Computed values

At the MACE-MPA-0+D3(BJ) (machine-learned potential) level, Ge3HfO8 [C2/m] shows a formation energy of -2.30 eV/atom.
According to MACE-MPA-0 (machine-learned potential), LiBiTi2O6 [R3] has a formation energy of -2.59 eV/atom.
At the DFT (PBEsol) level, Al7PAs5Sb [R3m] shows a formation energy of -0.38 eV/atom.
At the DFT (PBE) level, Pd3In5Al [P3m1] (remark: doubtful: it includes the strain energy of another functional's geometry) shows a formation energy of -0.33 eV/atom.
At the DFT (PBEsol) level, Hf2Ti3MoN6 [Cm] shows a formation energy of -1.64 eV/atom.
At the MACE-MPA-0 (machine-learned potential) level, NiCu2 [Fm-3m] shows a formation energy of 0.46 eV/atom.
At the DFT (PBE) level, RuNbMo2O10 [P4mm] shows a formation energy of -1.89 eV/atom.
At the DFT (PBE) level, cesium metaarsenite (CsAsO2) [P63/mmc] (remark: doubtful: it includes the strain energy of another functional's geometry) shows a formation energy of -1.02 eV/atom.
At the DFT (PBE) level, Ga3ScO6 [R32] shows a formation energy of -2.19 eV/atom.
According to r2SCAN meta-GGA, WMoO6 [P4212] has a formation energy of -2.18 eV/atom.
According to DFT (PBE), TaSiC2 [P3m1] (remark: doubtful: it includes the strain energy of another functional's geometry) has a formation energy of 0.00 eV/atom.
According to DFT (PBE), Sn2GeSeTe2 [P21/m] has a formation energy of -0.25 eV/atom.
According to SCAN, GaAlN2 [C2/m] (remark: doubtful: it includes the strain energy of another functional's geometry) has a formation energy of -0.97 eV/atom.
According to DFT (PBEsol), GaBNSb [Pmm2] has a formation energy of -0.05 eV/atom.
According to DFT (PBE), TmMn2C2 [Fddd] has a formation energy of -0.30 eV/atom.
According to PET-OMat-S (machine-learned potential), CdHgSSe [R3m] has a formation energy of -0.38 eV/atom.
At the PET-MAD-S 1.6 (machine-learned potential) level, NbMoC2 [P4/mmm] shows a formation energy of -0.28 eV/atom.
According to DFT (PBEsol), FePt2Li [P4/mmm] (remark: not the ground state) has a formation energy of -0.30 eV/atom.
At the PBE+D3(BJ) level, InGa3Se2S2 [P3m1] shows a formation energy of -0.60 eV/atom.
At the MACE-MPA-0 (machine-learned potential) level, Cu2InScO4 [C2/m] shows a formation energy of -1.87 eV/atom.
At the DFT (PBEsol) level, HfZr3Si4 [Pmmm] shows a formation energy of -0.62 eV/atom.
According to r2SCAN meta-GGA, SbScO3 [P4mm] (remark: doubtful: it includes the strain energy of another functional's geometry) has a formation energy of -2.40 eV/atom.
At the DFT-LDA level, β-silicon nitride (started as P63/m) (remark: doubtful: it includes the strain energy of another functional's geometry) shows a formation energy of -1.48 eV/atom. Experimentally, it has a formation enthalpy of -828 kJ/mol (powder, 298.15 K, fluorine combustion calorimetry).
At the PET-OMat-S (machine-learned potential) level, CoPdGeSi [P21] shows a formation energy of -0.30 eV/atom.